DFT results

## ScNiSn in F-43m, no. 216
LDA results
heat of formation: -0.69 eV atom⁻¹

## BeCd3Se2Te2 in Cmm2, no. 35
r²SCAN results
density ρ: 5.527 g/cm3
⟨d_NN⟩: 2.489 angstrom
lattice parameter a: 8.588 angstrom
b-axis lattice constant: 8.731 angstrom
c lattice constant: 6.086 angstrom
average of the 4 shortest interatomic distances from the Be site: 2.388 angstrom

## ordered PtGeTe0.25S0.75 in R3, no. 146
PBEsol results
cell volume per atom: 17.8 Å³/atom

## Sc2LaAl9 in R-3m
PBEsol results
heat of formation: -0.37 eV atom⁻¹

## ScNi4Ga in Cmmm, no. 65
HSEsol results
cell volume per atom: 12.7 Å³/atom

## thallium niobate in P4mm, no. 99
r²SCAN results
heat of formation: -2.34 eV atom⁻¹

## YPtP in P-6m2
PBEsol results
wavenumber of the lowest-lying optical phonon at the Brillouin zone centre (negative if imaginary): 64.92 cm^-1

## Mg2IrAl3 in P63/mmc, no. 194
r²SCAN results
electrical resistivity at 300 K: 25.3 μΩ cm

## zinc silicate in I-42m, no. 121, external pressure of 3 GPa
PBEsol results
cell volume per atom: 12.0 Å³/atom
experimental value: Zn2SiO4 (R-3) at ambient pressure: volume 12.46 Å³/atom (diffraction)

## TiNi6P4 in P-6m2, no. 187
r2SCAN-L results
remark: doubtful: it includes the strain energy of another functional's geometry
heat of formation: -0.55 eV atom⁻¹

## Mg3Ag2In in P4/mmm, no. 123
MACE-MPA-0 (machine-learned potential) results
remark: without LO-TO splitting
highest Γ-point phonon frequency: 220 cm^-1

## Pb3ZnSe4 in Amm2, no. 38
r²SCAN results
density ρ: 7.336 g/cm3
⟨d_NN⟩: 2.716 angstrom
lattice parameter a: 4.258 angstrom
b-axis lattice constant: 11.70 angstrom
c lattice constant: 9.111 angstrom
average of the 4 shortest interatomic distances from the Pb site: 3.008 angstrom

## K2NaLiSSe in Pmm2, -1% biaxial strain in the (100) plane
r²SCAN results
calculated band-gap energy: 3.13 eV

## LaRhAs in I41md, no. 109, (001) biaxial strain, ε = -1.5%
r2SCAN+SOC results
cell volume per atom: 21.8 Å³/atom
experimental value: unstrained LaRhAs (I41md): volume 21.84 Å³/atom (diffraction)

## YCuMo2O8 in P-1
PBEsol results
heat of formation: -2.17 eV atom⁻¹

## ordered Zr0.5Ti0.5N in R-3m, no. 166
r²SCAN results
density ρ: 6.431 g/cm3
⟨d_NN⟩: 2.186 angstrom
lattice parameter a: 3.130 angstrom
c lattice constant: 15.26 angstrom
average of the 6 shortest interatomic distances from the N site: 2.211 angstrom

## TiNbCr4 in F-43m, no. 216
MS-PBEl results
N(E) within ~0.2 eV of E_F: 0.610 states/eV per atom

## NiPdGaAl in F-43m, no. 216
optB88-vdW results
N(E) within ~0.2 eV of E_F: 0.384 states/eV per atom
average band velocity magnitude at E_F: 8.364 10⁵ m/s

## PtCu3 in Pm-3m, no. 221, (001) biaxial strain, ε = -1.2%
r2SCAN-L results
N(E) within ~0.2 eV of E_F: 0.448 states/eV per atom
strain energy per atom: 2.802 meV/atom
direction-averaged in-plane stress σ_ip (positive for tension): -2.165 GPa

## Rb2KTeH in P4/mmm, no. 123
LDA results
cell volume per atom: 30.4 Å³/atom

## LaYPdCu in Amm2, no. 38
r²SCAN results
density ρ: 6.961 g/cm3
⟨d_NN⟩: 2.894 angstrom
lattice parameter a: 4.620 angstrom
b-axis lattice constant: 3.862 angstrom
c lattice constant: 10.64 angstrom
average of the 9 shortest interatomic distances from the Cu site: 2.999 angstrom

## LiAg3In2Cl6 in C2, no. 5
r²SCAN results
electron effective mass: 0.74 mₑ

## K3ScCl6 in R-3, no. 148, +2.4% [0001] uniaxial strain
LDA results
calculated direct band gap: 4.196 eV

## Cu2TlGaSe4 in I-4, no. 82
LDA results
bulk modulus: 71 GPa